DFT results

orthorhombic GdMnO3(100), 11.1 Å thick film by PBEsol (remark: not the ground state) → highest spin magnetic moment among all atomic sites 6.890 Bohr magnetons
CrGe2F6 (space group No. 2), 2D sheet, 1L nanosheet by BEEF-vdW → highest spin magnetic moment among all atomic sites 3.738 Bohr magnetons
TbAgTe2(100) (space group No. 113), 3.5 Å thick film by PBEsol+SOC (remark: not the ground state) → highest spin magnetic moment among all atomic sites 5.506 Bohr magnetons, max. abs. orbital moment on a single atom 1.711 Bohr magnetons
K2MnF5 (space group P4/mmm) by HSE06 (remark: not the ground state) → highest spin magnetic moment among all atomic sites 3.765 Bohr magnetons
wolframite-type NiMoO4 by SCAN+rVV10 (remark: not the ground state) → highest spin magnetic moment among all atomic sites 1.651 Bohr magnetons; vs expt.: NiMoO4 (C2/m): ordered moment 1.45 μB (for Ni, 1.5 K, neutron powder diffraction)
UAsTe (space group No. 129) by HISS → highest spin magnetic moment among all atomic sites 2.481 Bohr magnetons; vs expt.: UAsTe (I4/mmm): ordered moment 1.29 μB (for U, neutron diffraction)
Eu2H3Br (space group No. 164) by HSE06 → highest spin magnetic moment among all atomic sites 6.706 Bohr magnetons
RbGdTe4(100) (space group No. 125), 13.5 Å thick film by r2SCAN → highest spin magnetic moment among all atomic sites 6.809 Bohr magnetons
ZrMoO4 (space group I41/amd) by TASK → highest spin magnetic moment among all atomic sites 1.915 Bohr magnetons
TlCoBiCl6(11-20) (space group No. 149), 10.0 Å thick film by HSE06 → highest spin magnetic moment among all atomic sites 2.720 Bohr magnetons
Tl2ReCl6 (space group No. 225) by BLYP (remark: not the ground state) → highest spin magnetic moment among all atomic sites 2.306 Bohr magnetons
VNbO4 (space group No. 15) by HSE12 → highest spin magnetic moment among all atomic sites 1.635 Bohr magnetons
Cu3O2F2(010) (space group No. 14), 6.0 Å thick film by HSE06 (remark: doubtful: two programs disagree under PBEsol) → highest spin magnetic moment among all atomic sites 0.764 Bohr magnetons
CdCo2F6(10-11) (space group No. 162), 13.2 Å thick film by HSE06 → highest spin magnetic moment among all atomic sites 2.735 Bohr magnetons
BaHo2PdO5 (space group No. 127) by PBEsol → highest spin magnetic moment among all atomic sites 3.822 Bohr magnetons
CoPt2O6(11-20) (space group No. 162), 10.2 Å thick film by HSE06 → highest spin magnetic moment among all atomic sites 3.084 Bohr magnetons